GGA-PBEsol run on Al2NP in P-4m2 (remark: doubtful) finished: room-temperature resistivity = 51.8 uOhm cm
GGA-PBEsol run on Ta6MoRh in Cmmm, #65 finished: room-temperature resistivity = 13.2 uOhm cm
r²SCAN run on V4GaAlN2 in P-6m2, #187 finished: room-temperature resistivity = 29.3 uOhm cm
r²SCAN run on ZrNbAlC in P63mc, #186 finished: room-temperature resistivity = 21.8 uOhm cm
r²SCAN run on Rh5Pt in P4/mmm, #123 finished: room-temperature resistivity = 6.7 uOhm cm
r²SCAN run on HfZrVN2 in R3m finished: room-temperature resistivity = 38.6 uOhm cm
r²SCAN run on Ru2Rh3Al5 in P4/mmm, #123 finished: room-temperature resistivity = 5.5 uOhm cm
GGA-PBEsol run on ZrRuAl in P-62m, #189 finished: room-temperature resistivity = 58.5 uOhm cm
GGA-PBEsol run on Ti3NbC2N2 in P4mm, #99, keeping the Ti3VC2N2 lattice (remark: doubtful) finished: room-temperature resistivity = 15.9 uOhm cm
GGA-PBEsol run on Sc6Ga2N in Fm-3m, #225, (001) biaxial strain, ε∥ = +1%, ε⊥ = 0 finished: room-temperature resistivity = 54.2 uOhm cm
r²SCAN run on Zr3CN2 in P-3m1, #164 finished: room-temperature resistivity = 15.6 uOhm cm
r²SCAN run on infinite-layer SrCuO2, uniaxial ε_[110] = +3.6%, ε⊥ = 0 finished: room-temperature resistivity = 16.4 uOhm cm
r²SCAN run on SrAuCuGe2 in I-4m2 finished: room-temperature resistivity = 17.3 uOhm cm
GGA-PBEsol run on VWCN in Pmn21, #31, keeping the NbWCN lattice (remark: doubtful) finished: room-temperature resistivity = 29.4 uOhm cm
r²SCAN run on VTi3Si2Ge2 in Pm, #6, keeping the ZrTi3Si2Ge2 lattice finished: room-temperature resistivity = 59.1 uOhm cm
GGA-PBEsol run on Sr2MgCu in P4mm, #99, keeping the Sr2MgAg lattice finished: room-temperature resistivity = 25.4 uOhm cm
r²SCAN run on Nb5Ge in Cmmm, #65 finished: room-temperature resistivity = 46.7 uOhm cm
GGA-PBEsol run on HfZrCO in R3m, #160 (remark: doubtful) finished: room-temperature resistivity = 35.2 uOhm cm
r²SCAN run on TiPdZn2 in F-43m finished: room-temperature resistivity = 44.7 uOhm cm
GGA-PBEsol run on HfAgCuIn in F-43m, #216 (remark: doubtful: two programs disagree under PBEsol) finished: room-temperature resistivity = 16.0 uOhm cm
GGA-PBEsol run on OsO2 in P42/mnm, #136, shear strain of +5.4% between the [110] and [001] directions finished: room-temperature resistivity = 35.0 uOhm cm; vs experiment: unstrained OsO2 (P42/mnm): resistivity 22.4 μΩ cm (single crystal, 295 K)
GGA-PBEsol run on LaPtAl3 in I4mm finished: room-temperature resistivity = 28.3 uOhm cm
GGA-PBEsol run on Ta4NbVN6 in P-6, #174 (remark: doubtful) finished: room-temperature resistivity = 26.6 uOhm cm
GGA-PBEsol run on HfNiGe in P63mc, #186 (remark: doubtful) finished: room-temperature resistivity = 40.2 uOhm cm